Crystal  Symmetry  Theory  Remark  Result  measured
LaHg  R-3m  WC  -  electronic density of states near the Fermi level (within about 0.4 eV) 1.167 states/eV per atom  -
Ru<sub>4</sub>AlSi<sub>3</sub>  Im-3m, #229  optB88-vdW  -  electronic density of states near the Fermi level (within about 0.4 eV) 0.243 states/eV per atom  -
HfBe<sub>7</sub>  P-6m2, #187  PBE  -  electronic density of states near the Fermi level (within about 0.4 eV) 0.472 states/eV per atom  -
fcc Sr  -  PBEsol  -  electronic density of states near the Fermi level (within about 0.4 eV) 1.409 states/eV per atom; G<sub>VRH</sub> 6.55 GPa; aggregate Young's modulus Y (VRH) 16.72 GPa; elastic tensor component C<sub>11</sub> 15.74 GPa; elastic tensor component C<sub>12</sub> 10.77 GPa; elastic tensor component C<sub>44</sub> 12.25 GPa  shear modulus = 6.03 GPa (α (A1), 298 K), Young's modulus = 15.7 GPa, C11 = 17 GPa (from measured phonon spectra), C12 = 9.9 GPa (single crystal, 298 K), C44 = 9.9 GPa (from measured phonon spectra)
Cu  Fm-3m  rSCAN  -  electronic density of states near the Fermi level (within about 0.4 eV) 0.301 states/eV per atom  -
SrCaFe<sub>4</sub>As<sub>4</sub>  Cmmm, #65  revTPSS  -  electronic density of states near the Fermi level (within about 0.4 eV) 0.641 states/eV per atom  -
AlB2-type HfB2  P6/mmm  RPBE  -  electronic density of states near the Fermi level (within about 0.4 eV) 0.089 states/eV per atom  -
bcc W  -  PBE  -  electronic density of states near the Fermi level (within about 0.4 eV) 0.476 states/eV per atom  -
B1 InN  -  WC  doubtful  electronic density of states near the Fermi level (within about 0.4 eV) 0.029 states/eV per atom  -
rocksalt CdO  -  LDA  doubtful  electronic density of states near the Fermi level (within about 0.4 eV) 0.049 states/eV per atom  -
TaTiC2  P4/mmm  PBEsol  doubtful  electronic density of states near the Fermi level (within about 0.4 eV) 0.298 states/eV per atom; E<sub>mix</sub> (ref. TaC and TiC, both Fm-3m) -58.09 meV atom⁻¹  -
Zn2SeO  P-4m2  LDA  doubtful  electronic density of states near the Fermi level (within about 0.4 eV) 0.038 states/eV per atom  -
AlB2-type VB2  P6/mmm  r2SCAN  -  electronic density of states near the Fermi level (within about 0.4 eV) 0.350 states/eV per atom  -
bct Sn  I4/mmm, #139  RPBE  -  electronic density of states near the Fermi level (within about 0.4 eV) 0.539 states/eV per atom  -
B2 Mo<sub>0.5</sub>W<sub>0.5</sub>  Pm-3m, #221  PBEsol  -  electronic density of states near the Fermi level (within about 0.4 eV) 0.539 states/eV per atom; G<sub>VRH</sub> 142.9 GPa; aggregate Young's modulus Y (VRH) 370.8 GPa; ω<sub>max</sub>(Γ) of the simulation cell 242.2 1/cm; enthalpy of mixing ΔH<sub>mix</sub> with respect to pure Im-3m molybdenum and Im-3m tungsten -10.19 meV atom⁻¹; Voigt-Reuss-Hill Poisson ratio ν<sub>VRH</sub> 0.297  -
Nb  Im-3m, #229  r2SCAN  doubtful  electronic density of states near the Fermi level (within about 0.4 eV) 1.349 states/eV per atom  -